DFT results

Calculations on a sheet of rhombohedral Bi2Se3 (space group R-3m) (2 layers) with RPBE yield an ionization energy of 5.47 eV.

With PET-OMat-S (machine-learned potential), we obtain for B2 CaCd (space group Pm-3m) a volume of 28.6 Å³/atom.

With DFT-PBE, we obtain for the (110) surface of TiCoCuAl (space group P4mm) (4.0 Å film) a density of states within about 0.2 eV of the Fermi level of 0.849 states/eV per atom.

With DFT-PBE, we obtain for neutral antisite cobalt on the iridium sublattice in IrCo (space group R-3m, #166) (Ir-rich limit, 32-atom supercell under -1.5% (0001) biaxial strain ({111} of the parent cubic lattice)) (remark: not the ground state) a defect formation energy of -0.26 eV.

With DFT (LDA), we obtain for B6N3AsP2 (space group P31m, #157) a highest zone-centre vibration of the computed cell of 981.3 cm⁻¹ and an energy of mixing from B2NP and B2NAs in the P3m1 structure of -0.997 meV/atom.

Calculations on NbW2MoS8 (space group P-6m2, #187) with PBE+D3(BJ) yield a lattice constant a of 3.187 Å and a lattice constant c of 24.04 Å.

With PW91, we obtain for Ni3Sn2Sb2 (space group C2/m) an energy of formation of -0.09 eV/atom.

With DFT-PBEsol, we obtain for InBPAs (space group P3m1) a density of states within about 0.4 eV of the Fermi level of 0.102 states/eV per atom.

With DFT-PBE, we obtain for a (110)-oriented slab of ZnSnSb2 (≈9 Å thick, Sb → P substitution at the outermost Sb sites) an ionization energy of 4.74 eV.

Calculations on Al (space group I4/mmm, #139) with DFT-PBE yield a density of states within about 0.4 eV of the Fermi level of 0.396 states/eV per atom, a Drude plasma energy (mean over directions) of 12.40 eV, a Drude plasma energy (in the basal plane) of 12.35 eV, a Drude plasma energy (along c) of 12.50 eV, a resistivity times mean free path, ρλ (mean over directions) of 5.080 10⁻¹⁶ Ω m² and a resistivity times mean free path, ρλ (in the basal plane) of 5.105 10⁻¹⁶ Ω m². In experiments on Al (Fm-3m), the plasma energy is 15.3 eV (Drude fit to optical data), the plasma energy is 14.8 eV and the product of resistivity and mean free path is 7.6 10⁻¹⁶ Ω m² (single crystal, by Fuchs' model, residual resistivity against thickness).

Calculations on the (311) surface of In (space group Fm-3m) (10.1 Å film) with DFT (LDA) (remark: doubtful) yield a density of states within about 0.2 eV of the Fermi level of 0.558 states/eV per atom.

Calculations on HfTi2SiO8 (space group Pm, #6) with MACE-MPA-0 (machine-learned potential) yield an energy of formation of -3.14 eV/atom.

Calculations on PbSi5Ge6 (space group Cm, #8) with PET-MAD-S 1.6 (machine-learned potential) yield an energy of formation of 0.09 eV/atom.

With DFT-PBE, we obtain for arsenic incorporated on the aluminum sublattice in B2 RuAl (space group Pm-3m, #221) (1 out of 16) (remark: doubtful: it includes the strain energy of another functional's geometry) a substitution energy of 0.54 eV.

With DFT-PBE, we obtain for the (10-10) surface of TaSiC2 (space group P63mc) (13.9 Å film) a density of states within about 0.2 eV of the Fermi level of 0.249 states/eV per atom.

Calculations on copper incorporated on the mercury sublattice in ordered Cd0.5Hg0.25Zn0.25Se (space group P1, #1) (1 out of 4) with PET-OMat-S (machine-learned potential) yield a substitution energy of 0.40 eV.